formula	space group	case	theory	result	expt.
Fe7Pt6Pd	P4/mmm	point defect Ru_Fe (site 1 of 4), with 7.14% ruthenium	GGA-PBEsol	lattice parameter a 2.682 angstrom; c 26.18 angstrom; mean dopant–neighbour distance over the 12 closest atoms 2.693 angstrom; relative change in volume per atom 0.326 %	-
RbAg3Te2	C2/m	-	GGA-PBEsol	lattice parameter a 17.22 angstrom; unit cell dimension b 4.517 angstrom; c 9.168 angstrom; density 6.709 g cm⁻³; average nearest-neighbor distance ⟨dNN⟩ 2.901 angstrom; lattice parameter β (conventional cell) 112.7 degrees	a = 17.546, b = 4.617, c = 9.165 Å (single crystal, single-crystal X-ray diffraction, on the paper's own axes)
Ag2SnSbTe4	P2/m	-	r²SCAN	lattice parameter a 7.406 angstrom; unit cell dimension b 4.305 angstrom; c 7.469 angstrom	-
ZrS3	P21/m	Rh substituting for Zr, 1 in 8	r2SCAN+rVV10	lattice parameter a 5.063 angstrom; unit cell dimension b 3.662 angstrom; c 9.157 angstrom; mean dopant–neighbour distance over the 8 closest atoms 2.689 angstrom; relative change in volume per atom 0.858 %	-
PdSiS2Se	C2/m	point defect Bi_Se, 1-in-6 replacement	r2SCAN+rVV10	lattice parameter a 14.28 angstrom; unit cell dimension b 3.395 angstrom; c 9.496 angstrom; mean dopant–neighbour distance over the 3 closest atoms 2.679 angstrom; relative change in volume per atom 1.714 %	-
TaSn3Se8	P-3m1	-	r2SCAN+D3(BJ)	lattice parameter a 3.745 angstrom; c 24.92 angstrom	-
WAs2	C2/m	point defect Sn_W, with 8.33% tin	r²SCAN	lattice parameter a 9.178 angstrom; unit cell dimension b 3.485 angstrom; c 7.631 angstrom; mean dopant–neighbour distance over the 11 closest atoms 2.990 angstrom; relative change in volume per atom 3.189 %	-
Hg5ZnTe6	Pmm2	-	r²SCAN	lattice parameter a 4.586 angstrom; unit cell dimension b 13.80 angstrom; c 6.507 angstrom	-
CsAgBr2Cl	I4/mmm	-	r²SCAN	lattice parameter a 7.585 angstrom; c 11.00 angstrom	-
Mn2GeS4	I41/amd	point defect N_S, 1-in-16 replacement	GGA-PBEsol	lattice parameter a 6.839 angstrom; c 9.688 angstrom; mean dopant–neighbour distance over the 4 closest atoms 1.966 angstrom; relative change in volume per atom -3.348 %	-
alpha-TiPd	-	point defect Au_Pd, 1-in-16 replacement	r²SCAN	lattice parameter a 4.588 angstrom; unit cell dimension b 2.770 angstrom; c 4.879 angstrom; mean dopant–neighbour distance over the 12 closest atoms 2.822 angstrom; relative change in volume per atom 0.410 %	-
Ti2AlC MAX phase	P63/mmc	Pb substituting for Ti, 1 in 16	r²SCAN	lattice parameter a 3.073 angstrom; c 13.83 angstrom; mean dopant–neighbour distance over the 3 closest atoms 2.523 angstrom; relative change in volume per atom 2.036 %	-